First-principles data

Task: estimate the HSE06 hybrid DFT result for Al₅PAs₃Sb (space group Cm, monoclinic).
Answer: computed direct gap E_g,dir 1.854 eV

Task: estimate the GGA-PBEsol result for Ge₅Si (space group Imm2, orthorhombic) (ε_biax = +1% in the (001) plane, all other strains zero).
Answer: computed direct gap E_g,dir 0.228 eV

Task: estimate the HSE06 hybrid DFT result for Ba₂ZrTiO₆ (space group Fm3̄m, cubic).
Answer: computed direct gap E_g,dir 3.706 eV

Q: What does AM05 give for GeSnO₄ (space group P4̄m2, tetragonal)?
A: The computed direct gap E_g,dir is 0.486 eV.

Task: estimate the HSE06@PBE result for GeSiN₂O (space group Cm, monoclinic) (uniaxially strained by +1.5% along [010]).
Answer: computed direct gap E_g,dir 4.683 eV

Q: What does HSE06@PBE give for wurtzite MgTe?
A: The computed direct gap E_g,dir is 3.135 eV.
Experiment gives MgTe (P63mc) a band gap of 3.49 eV (β, wurtzite, direct).

Task: estimate the TPSS result for WMo₃S₈ (space group P6̄m2, hexagonal) (-0.8% equibiaxial strain in (0001)).
Answer: computed direct gap E_g,dir 1.481 eV

Task: estimate the PBE0@PBE result for ZnSiO₃ (space group Ibam, orthorhombic) (-2% equibiaxial strain in (100)).
Answer: computed direct gap E_g,dir 6.515 eV

Q: What does PBE+SOC give for a 2D sheet of GeSe₂ (fixed GeS₂ cell)?
A: The computed direct gap E_g,dir is 0.837 eV.

Task: estimate the MS2 result for AgScTe₂ (space group P4̄m2, tetragonal) (at 1 GPa).
Answer: computed direct gap E_g,dir 1.851 eV

Task: estimate the r2SCAN meta-GGA result for CdZnSSe (space group P3m1, trigonal).
Answer: computed direct gap E_g,dir 1.289 eV
Measurements on Cd0.5Zn0.5S0.5Se0.5 (wurtzite, P63mc) find a band gap of 2.45 eV (film, 300 K, optical transmission).

Task: estimate the HSE06@PBE result for CaZnSeTe (space group R3m, rhombohedral).
Answer: computed direct gap E_g,dir 2.075 eV

Task: estimate the r²SCAN+rVV10 result for ZnHgI₄ (space group P4̄m2, tetragonal).
Answer: computed direct gap E_g,dir 1.980 eV

Task: estimate the HSE06 hybrid DFT result for AuTlI₄ (space group P2₁/c, monoclinic).
Answer: computed direct gap E_g,dir 0.668 eV

Q: What does DFT-LDA give for zinc-blende GaN (ε_biax = +2.4% in the (001) plane, all other strains zero)?
A: The computed direct gap E_g,dir is 1.619 eV.
Experiment gives unstrained GaN (zincblende, F-43m) a band gap of 3.3 eV (0 K).

Q: What does PBE0@PBE give for Cs₂Pb₂Br₃I₃ (space group Cmmm, orthorhombic) (+1.5% equibiaxial strain in (010))?
A: The computed direct gap E_g,dir is 2.664 eV.
Measurements on Cs2Pb2Br3I3 (alloy, Pnma) find a band gap of 2.17 eV (film, 295 K, optical absorption).

Q: What does HSEsol give for wurtzite CuI (space group P63mc)?
A: The computed direct gap E_g,dir is 2.499 eV.
In the lab, CuI (F-43m) shows a band gap of 2.95 eV (298 K).

Q: What does GW (G0W0 from PBE) give for CsSr₂AsCl₂ (space group P6̄m2, hexagonal) (strained +0.75% in shear between [0001] and [11̄00])?
A: The computed direct gap E_g,dir is 1.078 eV.

Task: estimate the HSE06 hybrid DFT result for BiGaO₃ (space group I4/mcm, tetragonal) (fixed BiAlO₃ cell).
Answer: computed direct gap E_g,dir 2.680 eV

Task: estimate the GW (G0W0 from PBE) result for HfZr₂S₃Se₃ (space group P3m1, trigonal).
Answer: computed direct gap E_g,dir 2.113 eV

Task: estimate the HSEsol result for Hf8O13 (space group R-3) (on the lattice of Ti8O13).
Answer: computed direct gap E_g,dir 0.724 eV

Q: What does HSE03 give for Sr2HfZrO6 (space group P4/mmm)?
A: The computed direct gap E_g,dir is 5.117 eV.

Q: What does HSE06@PBE give for tetragonal SiS₂?
A: The computed direct gap E_g,dir is 4.085 eV.

Task: estimate the HSE06@PBE result for 1T-HfS2 (space group P-3m1) (-1.2% biaxial strain in the (0001) plane).
Answer: computed direct gap E_g,dir 2.744 eV

Task: estimate the HSE06 hybrid DFT result for YAl₂N₃ (space group P3̄m1, trigonal).
Answer: computed direct gap E_g,dir 2.567 eV

Task: estimate the LAK result for double perovskite Ba₂NaReO₆.
Answer: computed direct gap E_g,dir 2.344 eV

Task: estimate the GW (G0W0 from PBEsol) result for cubic SrTiO₃ (space group Pm3̄m, cubic) (uniaxially strained by +2% along [001]).
Answer: computed direct gap E_g,dir 3.597 eV
Measurements on unstrained SrTiO3 (perovskite, Pm-3m) find a smallest direct gap of 3.75 eV (ellipsometry).

Q: What does HSE06@PBE give for a 2D sheet of GeSb₂Se₂Te₂ (in-plane ε_xx = ε_yy = +1.2%)?
A: The computed direct gap E_g,dir is 1.006 eV.

Task: estimate the revPBE result for SiSn (space group C2/c, monoclinic) (-1% equibiaxial strain in (001)).
Answer: computed direct gap E_g,dir 0.595 eV

Q: What does HSE06 hybrid DFT give for ScCu₂GaO₄ (space group P3̄m1, trigonal)?
A: The computed direct gap E_g,dir is 3.658 eV.

Task: estimate the HSE06@PBE result for TlAlF4 (space group I4/mcm) (+0.75% biaxial strain in the (110) plane).
Answer: computed direct gap E_g,dir 5.349 eV

Q: What does HSE06@PBE give for CdZnCl₄ (space group P2/m, monoclinic)?
A: The computed direct gap E_g,dir is 5.025 eV.